Simulation summary

| compound | space group | case | functional | remark | result | observed |
|---|---|---|---|---|---|---|
| rhombohedral TiSrO3 | R3m, rhombohedral | (11-20) biaxial strain, ε = +0.75% | r2SCANh | - | theoretical band gap 3.35 eV | unstrained TiSrO3 (cubic perovskite): band gap = 3.3 eV (stated as direct at zone centre) |
| monoclinic NbTaHf6C8 | C2/m, monoclinic | (001) in-plane biaxial strain of -4.5%, no out-of-plane cell relaxation | r2SCAN | doubtful | ΔE vs. the undeformed cell 115.5 meV/atom | - |
| cubic SnBaO3 | - | - | PBE+D3(BJ) | doubtful: it includes the strain energy of another functional's geometry | formation energy per atom -2.21 eV per atom | - |
| monoclinic GeSi2P4 | P21/m, monoclinic | (100) biaxial strain, ε = +1.2% | PET-OMat-S (machine-learned potential) | - | volume per atom 22.8 Å³/atom | - |
| cubic AgCo3Cr4O12 | Im-3, cubic | - | PBE+U | - | net magnetization 0.20 μB/atom | - |
| monoclinic CrMoSb4 | P2/m, monoclinic | (001) biaxial strain, ε = -1% | PBEsol | - | longest Cr bond length in the first coordination shell 2.693 Å; ε⊥ (normal to the (001) plane) 0.721 % | - |
| tetragonal Hf2SrPbO6 | P4mm, tetragonal | - | PBE | - | mass density 8.658 g/cm^3; ⟨dNN⟩ 2.176 Å; lattice parameter a 4.139 Å; mean distance d_avg of the 5 nearest atoms from the Hf site 2.066 Å | - |
| monoclinic MoWO6 | P21, monoclinic | (001) biaxial strain, ε = -1% | PBE0@PBE | - | theoretical band gap 3.52 eV | - |
| B2 MgSc | Pm-3m | started as CsCl type | PBEsol | - | formation energy per atom -0.03 eV per atom | - |
| CdZnO2 | R3m | +3% biaxial strain in the (10-10) plane | PBE | - | lattice constant c 17.69 Å; mass density 5.889 g/cm^3; ⟨dNN⟩ 2.056 Å; minimum first-shell distance around Zn 1.985 Å; longest Zn bond length in the first coordination shell 2.090 Å; ε⊥ (normal to the (10-10) plane) -3.617 % | - |
| orthorhombic WMoO5 | Amm2, orthorhombic | - | PBEsol | - | volume per atom 13.0 Å³/atom | - |
| tetragonal NbScPb2O6 | P4/mmm, tetragonal | - | vdW-DF-cx | - | theoretical band gap 1.35 eV | NbScPb2O6 (alloy, Pm-3m): band gap = 3.2 eV (optical absorption edge) |
| trigonal ScLaO3 | P3m1, trigonal | at 4 gigapascals | r2SCAN | doubtful | directionally averaged hole effective mass (harmonic mean) 2.081 mₑ | - |
| trigonal ZnHgS2 | P3m1, trigonal | ε_[11-20] = +3%, uniaxial | SevenNet-l3i5 (machine-learned potential) | without LO-TO splitting | highest-frequency Γ mode without LO–TO splitting 306 cm-1 | - |
| YGaAl2O6 | R32 | - | HSE06@PBE | - | theoretical minimum vertical band gap 4.487 eV | - |
| PtHf4S8TeSe | - | 2D sheet | HSE06@PBE | doubtful: the k-points may have missed a band edge, or a crossing of bands | EA 4.72 eV | - |